First-principles data

According to DFT-PBEsol, Ag4CuGaAs (P4/mmm) has an average volume per atom of 16.9 Å^3/atom.

At the PET-OMAD-S (machine-learned potential) level, orthorhombic Ni$_{6}$CuNb (Cmmm) (-1% biaxial strain in the (001) plane) shows a strain-induced change in total energy of 2.621 meV atom⁻¹ and an average in-plane stress (tensile positive) of -3.669 GPa.

According to PET-OMat-S+D3(BJ) (machine-learned potential), orthorhombic CBrN (Pmmn) (remark: without LO-TO splitting) has a maximum zone-center phonon frequency (no LO-TO splitting) of 2220 cm⁻¹. Experimentally, it has a highest zone-centre phonon of 2190 cm⁻¹ (polycrystal, 78 K, Raman).

According to DFT-HSE06, tetragonal CuMn (P4/mmm) has an average volume per atom of 14.1 Å^3/atom.

At the HSE06+D3 level, HfSe2 (R-3m) (+3% biaxial strain in the (0001) plane, other dimensions held) shows an average distance from each atom to its closest neighbor of 2.686 Å, a d$_{min}$(Se–first shell) of 2.686 Å and a first-shell Se bond distance (max.) of 2.686 Å.

According to DFT (LDA), BaAuInGa2 (Imm2) (on the lattice of BaZnInGa2) has a calculated E$_{gap}$ of 0.00 eV.

At the DFT-PBEsol level, ilmenite-type ZnGeO$_{3}$ shows an average volume per atom of 9.9 Å^3/atom.

According to DFT-PBEsol, tetragonal ordered ZnS$_{0.2}$Te$_{0.8}$ (I-4) (remark: doubtful) has a mean clamped-ion dielectric constant of 8.616 and a n$_{∞}$ (orientational average) of 2.935.